CsH6IrKRb [F-43m] by MS1 → volume 17.1 Å³ per atom
KN3 [R-3m] by HSE06 → volume 20.9 Å³ per atom [experiment: KN3 (I4/mcm): volume = 16.62 Å³/atom (diffraction)]
Hg2PbS6Sn3 [P-31m] by PBEsol → volume 23.2 Å³ per atom
Co3PtAl4 [R3] by r2SCAN → volume 12.7 Å³ per atom
GeSi2Ta6 [P-62m] by HSEsol → volume 16.1 Å³ per atom
TaNbSi3C5 [P3m1], at 3 GPa by HISS+SOC → volume 11.6 Å³ per atom
CHf2In [R3m] by r2SCAN → volume 17.6 Å³ per atom
GaI2 [C2/m] by PET-OMat-S+D3(BJ) (machine-learned potential) → volume 40.8 Å³ per atom [experiment: GaI2 (R3c): volume = 39.97 Å³/atom (diffraction)]